Computed values

Within r2SCAN+D4, MgCdB4 [#69] (remark: doubtful: it includes the strain energy of another functional's geometry) is found to have a formation energy of 0.2 eV/atom.
Within PET-OMAD-S (machine-learned potential), Sc2IrCu [#225] is found to have a modulus of rigidity (Hill average) of 48.19 GPa, an aggregate Young's modulus Y (VRH) of 128.6 GPa, a second-order elastic constant C11 of 170.2 GPa, a second-order elastic constant C12 of 108.7 GPa, a second-order elastic constant C44 of 65.12 GPa and a ν (Hill average) of 0.334.
Ti2WMoS8 [Imm2] was studied in rev-vdW-DF2, where its DOS within ~0.4 eV of EF equals 0.292 states/eV per atom.
Ti2Mn3Au [P63/mmc] was studied in MACE-MPA-0 (machine-learned potential), where its frequency of the lowest Γ-point optical mode (negative values denote imaginary frequencies) equals 70.69 1/cm.
Ni5Au3 [Cmmm] was studied in r²SCAN, where its formation energy equals 0.1 eV/atom.
L12 FePd3 (at 2.5 GPa) was studied in r²SCAN, where its DOS within ~0.2 eV of EF equals 0.541 states/eV per atom, its spin polarisation in the vicinity of the Fermi level equals -49.41 % and its highest spin magnetic moment among all atomic sites equals 3.567 μ_B. Experimentally, FePd3 (Cu3Au type, Pm-3m) at ambient pressure has an ordered moment of 2.73 μB (for Fe, 300 K, neutron diffraction and magnetization).
CuCo3Al2 [P4/mmm] was studied in HISS, where its calculated E_gap equals 0.0 eV.
Within r2SCAN+rVV10, WPd2Se6 [#12] is found to have a density ρ of 7.689 g/cm^3, a ⟨dNN⟩ of 2.511 Å, an a-axis length of 12.87 Å, a unit-cell parameter b of 3.565 Å, a c of 8.306 Å and a conventional unit cell angle β of 99.36 degrees.
Within PBEsol, Y6ScInN8 [P2/m] (-1.5% biaxial strain in the (100) plane) is found to have an average volume per atom of 13 Å³ per atom.
HfAuMn [#107] (on the lattice of HfPdMn) was studied in LDA, where its magnetization M equals 0.0 Bohr magnetons per atom.
K2Mg2SbBi [I-4m2] was studied in rSCAN (remark: doubtful: it includes the strain energy of another functional's geometry), where its formation energy equals -0.7 eV/atom.
IrPtCo6Si4 [Pm] (+1% biaxial strain in the (001) plane) was studied in PBEsol, where its longest Ir–X distance (X = first-shell neighbor) equals 2.719 Å and its (001) out-of-plane strain equals -1.025 %.
Within PET-OMat-S (machine-learned potential), WCrPd4 [P4/mmm] (remark: not the ground state) is found to have a frequency of the lowest Γ-point optical mode (negative values denote imaginary frequencies) of 62.81 1/cm.
Within MACE-MPA-0 (machine-learned potential), U2Nb [#139] is found to have an average volume per atom of 20 Å³ per atom.
Within LDA, InTlCl6 [R-3] is found to have a bulk elastic modulus of 45 GPa.
AlN [#42] was studied in rVV10, where its average volume per atom equals 13 Å³ per atom. Experiment gives AlN (P63mc) a volume of 10.43 Å³/atom (diffraction).